1. trigonal ordered Hf0.5Zr0.5Sb0.5As0.5 (space group P3m1, trigonal): PET-OMat-S (machine-learned potential) E_form -0.87 eV per atom
2. rhombohedral BaSiO3 (space group R-3m, rhombohedral): r2SCAN atomic volume 11.8 Å³ per atom
3. Mo2Al3 (space group I4/mmm), -1.2% biaxial strain in the (001) plane: AM05 computed energy gap 0.00 eV
4. rhombohedral CaBi2SnO6 (space group R3, rhombohedral): LDA atomic volume 14.4 Å³ per atom
5. orthorhombic RbTaF6 (space group Cmme, orthorhombic), at p = 2.5 GPa: r²SCAN+D3(BJ) (remark: doubtful) me* 8.89 mₑ
6. TiMnFePt (space group Pmmm): PBEsol maximum distance from Fe to its first-shell neighbors 2.787 Å
7. monoclinic Ba2InSbP (space group P21/m, monoclinic), at p = 1 GPa: r2SCAN lattice parameter a 8.162 Å, b 4.569 Å, c-axis length 10.06 Å, ρ 5.118 g/cm^3, average nearest-neighbour interatomic distance 2.848 Å, shortest P–neighbor distance in the first coordination shell 2.505 Å
8. monoclinic C6H8N2 (space group P21/c, monoclinic), at p = 3 GPa: r²SCAN+D3(BJ) atomic volume 7.3 Å³ per atom; vs observed: C6H8N2 (P21/c) at ambient pressure: volume 9.55 Å³/atom (294 K, diffraction)
9. hexagonal SiAs2O7 (space group P63/m, hexagonal): HSE06 lattice parameter a 4.867 Å, c-axis length 12.63 Å, ρ 3.717 g/cm^3, average nearest-neighbour interatomic distance 1.684 Å
10. CoNi3 (space group P-6m2), +0.5% biaxial strain in the (0001) plane: N12 computed energy gap 0.00 eV
11. triclinic C8H26Al2N4 (space group P-1, triclinic): r²SCAN+D3(BJ) (remark: doubtful: the cell isn't fully relaxed) directional harmonic mean hole mass ⟨1/mh*⟩⁻¹ 2.898 mₑ
12. trigonal Ga3B2SbN3As3 (space group P31m, trigonal), at p = 1.5 GPa: r2SCAN lattice parameter a 6.043 Å, c-axis length 5.579 Å, ρ 5.829 g/cm^3, average nearest-neighbour interatomic distance 1.905 Å, shortest N–neighbor distance in the first coordination shell 1.520 Å, maximum distance from N to its first-shell neighbors 2.282 Å
13. rhombohedral La2Co17 (space group R-3m, rhombohedral): PBEsol (remark: without LO-TO splitting) highest Γ-point phonon frequency 320 cm⁻¹
14. trigonal FePbTeO6 (space group P-31c, trigonal): PET-OMat-S (machine-learned potential) (remark: doubtful: it relaxed to a cell whose proportions differ from the given one's by over 8%) VRH shear modulus G 49.96 GPa, Young's modulus (Voigt–Reuss–Hill average) 126.8 GPa, maximum zone-centre phonon frequency ω_max of the modelled cell 626.0 cm⁻¹, energy per atom referenced to the P312 atomic arrangement -0.991 meV/atom, VRH Poisson's ratio 0.269, longitudinal wave speed cL in a polycrystal 4.884 km s⁻¹
15. alpha-As, (0001)-plane biaxial strain: -1.2%: PBEsol+D3(BJ) (remark: doubtful: it relaxed to a cell whose proportions differ from the given one's by over 8%) computed energy gap 0.00 eV; vs observed: unstrained As (amorphous): band gap 1.18 eV (300 K)
16. Fe2RuNi2Cu (space group C2), spins parallel: HSE06 density of electronic states g(E) within roughly 0.4 eV on either side of the Fermi level 0.392 states/eV per atom, electron spin polarization in an energy window around EF -30.21 %, largest on-site spin moment 3.289 μB
17. TaWCo6 (space group Pmm2), +1% biaxial strain in the (001) plane: PBEsol atomic volume 11.6 Å³ per atom
18. cubic Cu6MoO8 (space group Pm-3, cubic): r2SCAN (remark: doubtful) E_form -0.87 eV per atom
19. Fe2CoMn3 (space group P2/m), at 8 GPa: PBEsol maximum distance from Mn to its first-shell neighbors 2.424 Å, volume strain εV -2.706 %
20. trigonal Au5Ag4Bi (space group P3m1, trigonal): r²SCAN+SOC density of electronic states g(E) within roughly 0.2 eV on either side of the Fermi level 0.313 states/eV per atom
21. cubic Tl2LiAlH6 (space group Fm-3m, cubic): PBEsol E_form 0.02 eV per atom
22. cubic Mg2SiSe4 (space group Fd-3m, cubic): LDA atomic volume 21.7 Å³ per atom
23. hexagonal Ti4PbSiN2 (space group P-6m2, hexagonal): r²SCAN+SOC E_form -1.14 eV per atom
24. YbRuO3 (space group Pnma): PBEsol (remark: doubtful) E_form -2.04 eV per atom